Simulation summary

- La<sub>2</sub>AlO<sub>2</sub> in I4/mmm: MACE-MPA-0 (machine-learned potential) V/N 22.5 Å^3/atom
- Li<sub>4</sub>CrFe<sub>3</sub>O<sub>8</sub> in P2/m, (001) biaxial strain, ε = -2.4%: DFT (LDA) (remark: doubtful) DOS near E<sub>F</sub> (about ±0.4 eV) 0.638 states/eV per atom, spin polarization near E<sub>F</sub> 4.76 %, largest local magnetic moment (spin contribution) 3.654 Bohr magnetons
- MnCu<sub>4</sub>In in F-43m, noncollinear tetrahedral spin configuration: DFT-PBEsol ⟨d<sub>NN</sub>⟩ 2.559 Å
- PbCdS<sub>2</sub> in I-42d, constrained to the PbZnS<sub>2</sub> lattice: DFT-HSE06 computed bandgap energy 1.94 eV
- TiW2AlC2 in P63/mmc: PBEsol+DMFT largest persistent d-electron local moment in the paramagnet 0.068 Bohr magnetons, largest equal-time local magnetic moment of any d shell 1.513 Bohr magnetons, mass enhancement factor 1.011
- ZrSiS in P4/nmm: DFT-PBEsol wavenumber of the lowest-lying optical phonon at the Brillouin zone centre (negative if imaginary) 130.5 1/cm
- LiYbAu2P2 in P-3m1: r²SCAN+rVV10 formation energy from the elements -0.74 eV per atom
- TiMoTaO6 in P-31c, +3% uniaxial strain along [11-20]: DFT-HSE06 computed bandgap energy 1.67 eV
- HfPt<sub>6</sub>Ge<sub>6</sub> in P6/mmm: DFT-PBEsol wavenumber of the lowest-lying optical phonon at the Brillouin zone centre (negative if imaginary) -91.82 1/cm
- MgCr<sub>5</sub>S<sub>8</sub> in F-43m: HSEsol largest local magnetic moment (spin contribution) 3.667 Bohr magnetons
- PdO<sub>2</sub>F<sub>2</sub> in P-1: rev-vdW-DF2 formation energy from the elements -0.87 eV per atom
- C<sub>6</sub>H<sub>7</sub>N<sub>3</sub>O<sub>3</sub> in P2<sub>1</sub>/c, (001) biaxial strain, ε = +0.8%: r²SCAN+D3(BJ) (remark: doubtful) electron effective mass 4.71 m0
- K<sub>4</sub>NiPdSe<sub>4</sub> in C2/m, constrained to the K<sub>4</sub>NiPdTe<sub>4</sub> lattice: DFT (LDA) computed smallest direct gap 0.362 eV
- CaMgTa<sub>4</sub>O<sub>10</sub> in Amm2: MACE-MPA-0 (machine-learned potential) (remark: doubtful: it relaxed to a cell whose proportions differ from the given one's by over 8%) wavenumber of the lowest-lying optical phonon at the Brillouin zone centre (negative if imaginary) -51.82 1/cm
- Sc<sub>3</sub>SnC<sub>2</sub> in P6<sub>3</sub>/mmc: SevenNet-l3i5 (machine-learned potential) formation energy from the elements -0.58 eV per atom
- BaCrS<sub>2</sub> in P4/nmm, ↑↑↓↓: mBEEF largest local magnetic moment (spin contribution) 3.607 Bohr magnetons, energy relative to the ferromagnetically initialized state 41.18 meV per Cr atom
- HfCuIn in P-62m: v2-sregTM DOS near E<sub>F</sub> (about ±0.2 eV) 0.332 states/eV per atom
- LuVNO in P4/mmm, +4.5% biaxial strain in the (001) plane: DFT-HSE06 magnetic moment 0.00 μB per atom
- Mg<sub>4</sub>CdHgBe<sub>2</sub>Se<sub>8</sub> in Pm: PET-MAD-S 1.6 (machine-learned potential) V/N 24.7 Å^3/atom
- Hf<sub>2</sub>SnV<sub>2</sub>Se<sub>10</sub> in P-3m1: PBEsol+SOC DOS near E<sub>F</sub> (about ±0.4 eV) 0.428 states/eV per atom, largest local magnetic moment (spin contribution) 1.302 Bohr magnetons, magnitude of the largest atomic orbital magnetic moment 0.021 Bohr magnetons
- MnGe in P6/mmm: BEEF-vdW DOS near E<sub>F</sub> (about ±0.2 eV) 0.476 states/eV per atom, spin polarization near E<sub>F</sub> -22.93 %, largest local magnetic moment (spin contribution) 2.135 Bohr magnetons [lab value: MnGe (B20 cubic, P213): ordered moment 1.83 μB (for Mn, 10 K, neutron powder diffraction)]
- ZrAgGe2 in P4/nmm: DFT-r2SCAN formation energy from the elements -0.39 eV per atom
- Ti2Cr2C3 in R-3m: DFT-HSE06 (remark: doubtful: a missing or small moment may come from starting with too little spin, or none) formation energy from the elements 0.08 eV per atom
- AuC<sub>4</sub>P<sub>3</sub> in Ima2: r²SCAN+D3(BJ) DOS near E<sub>F</sub> (about ±0.4 eV) 0.119 states/eV per atom
- BaSr3O8 in Pmm2, +2.25% shear strain between [001] and [100]: DFT-HSE06 computed bandgap energy 4.15 eV
- rock-salt YN in Fm-3m, +0.8% biaxial strain in the (110) plane: DFT-PBEsol wavenumber of the lowest-lying optical phonon at the Brillouin zone centre (negative if imaginary) 158.6 1/cm
- CuSn in P6/mmm: DFT (LDA) V/N 18.2 Å^3/atom [lab value: CuSn (P63/mmc): volume 19.33 Å³/atom (diffraction)]
- Ag9Cu in C2/m, +2% uniaxial strain along [001], other dimensions held: DFT-PBEsol computed bandgap energy 0.00 eV
- CaPdSn2 in Cmcm: HSEsol computed bandgap energy 0.00 eV
- paramontroseite VO<sub>2</sub>, ε<sub>biax</sub> = -2.4% in the (010) plane, all other strains zero: DFT-HSE06 largest local magnetic moment (spin contribution) 0.805 Bohr magnetons
- Ba<sub>2</sub>LaSbO<sub>6</sub> in R-3, ε<sub>biax</sub> = -1.5% in the (0001) plane, all other strains zero: DFT-PBEsol wavenumber of the lowest-lying optical phonon at the Brillouin zone centre (negative if imaginary) -26.48 1/cm, mean electronic dielectric constant ε<sub>∞</sub> 4.374, orientationally averaged refractive index in the long-wavelength limit 2.091, extraordinary minus ordinary refractive index -0.026
- V<sub>6</sub>N in P-31m: DFT-HSE06 computed bandgap energy 0.00 eV